DFT results

| Compound | Symmetry | System | Theory | Remark | Mean atomic volume [Å3/atom] | lab value |
|---|---|---|---|---|---|---|
| Cd0.636Ge0.364Se | P63mc | random alloy | r2SCAN+rVV10 | The cell didn't keep the structure that is given, since its atoms moved up to 2.4 Å from their sites, so its values are those of a distorted form | 27.3 | - |
| monoclinic TlTcBr6 | C2/m | - | r2SCAN+rVV10 | - | 30.2 | - |
| tetragonal Ba2NiRhSi2 | P-4m2 | - | r2SCAN+rVV10 | - | 26.9 | - |
| (Al0.75Rh0.25)2O3 | R-3c | statistically disordered mixed crystal | r2SCAN meta-GGA | - | 9.1 | - |
| MnOs2F12 | P-1 | - | r2SCAN+U+rVV10 | - | 13.2 | - |
| Ti0.233Zr0.767S3 | P21/m | statistically disordered mixed crystal | r2SCAN+rVV10 | - | 20.4 | - |
| WSSe | P63/mmc | statistically disordered mixed crystal | r2SCAN+rVV10 | - | 19.5 | - |
| Ga0.933Ru0.067P | F-43m | statistically disordered mixed crystal | r2SCAN meta-GGA | - | 20.1 | - |
| Fe0.75Co0.25Si | P213 | statistically disordered mixed crystal | r2SCAN meta-GGA | - | 10.8 | - |
| orthorhombic NiSeO3 (nickel(II) selenite) | Pnma | - | r2SCAN+U | - | 11.0 | - |
| hexagonal YIr3B2 | P6/mmm | - | r2SCAN meta-GGA | - | 13.4 | YIr3B2 (C2/m): volume = 13.18 Å³/atom (diffraction) |
| Co(Sn0.75Zr0.25)2 | I4/mcm | statistically disordered mixed crystal | r2SCAN meta-GGA | - | 18.2 | - |